DFT results

Experimentally, GeO2 (P42/mnm) has a density of 6.286 g/cm³ (rutile, 293 K, X-ray) and a = 4.396 Å (298 K, X-ray powder diffraction). Calculations on rutile GeO2 (P42/mnm) with r²SCAN yield a crystal density of 6.223 g/cm^3, an average nearest-neighbor distance of 1.877 Å, a lattice constant a of 4.411 Å, a unit-cell parameter c of 2.870 Å and a ⟨dNN⟩ (Ge site, 6-fold coordination) of 1.888 Å.

Calculations on MgRh2In (Fm-3m) with r²SCAN yield a crystal density of 9.175 g/cm^3, an average nearest-neighbor distance of 2.727 Å, a lattice constant a of 6.297 Å and a ⟨dNN⟩ (In site, 8-fold coordination) of 2.727 Å.

Calculations on PdPtSn2 (Pmn21) with r²SCAN yield a crystal density of 11.45 g/cm^3, an average nearest-neighbor distance of 2.663 Å, a lattice constant a of 3.962 Å, a unit-cell parameter b of 6.107 Å, a unit-cell parameter c of 6.462 Å and an average distance from Pd to its 10 nearest neighbors of 2.912 Å.

With r²SCAN, we obtain for Li2AlGaI8 (C2) a crystal density of 3.772 g/cm^3, an average nearest-neighbor distance of 2.602 Å, a lattice constant a of 9.285 Å, a unit-cell parameter b of 11.50 Å, a unit-cell parameter c of 9.286 Å and a lattice parameter β (conventional cell) of 90.00 degrees.

Calculations on TiTaCo2Si2 (Amm2) with r²SCAN yield a crystal density of 8.605 g/cm^3, an average nearest-neighbor distance of 2.428 Å, a lattice constant a of 3.827 Å, a unit-cell parameter b of 3.210 Å, a unit-cell parameter c of 12.66 Å and a first-shell ⟨d⟩ at the Co site of 2.514 Å.

With r²SCAN+D3(BJ), we obtain for InPCl6 (P312) a crystal density of 2.938 g/cm^3, an average nearest-neighbor distance of 2.442 Å, a lattice constant a of 6.252 Å, a unit-cell parameter c of 5.986 Å and a ⟨dNN⟩ (P site, 6-fold coordination) of 2.431 Å.

With GGA-PBEsol, we obtain for Fe2RuIn3 (P4/mmm) a crystal density of 9.797 g/cm^3, an average nearest-neighbor distance of 2.709 Å, a lattice constant a of 3.256 Å and a first-shell ⟨d⟩ at the In site of 2.883 Å.

Calculations on CuPt2NiAl4 (Cmmm) with r²SCAN yield a crystal density of 9.626 g/cm^3, an average nearest-neighbor distance of 2.549 Å, a lattice constant a of 6.048 Å, a unit-cell parameter b of 11.85 Å, a unit-cell parameter c of 2.987 Å and a ⟨dNN⟩ (Cu site, 14-fold coordination) of 2.747 Å.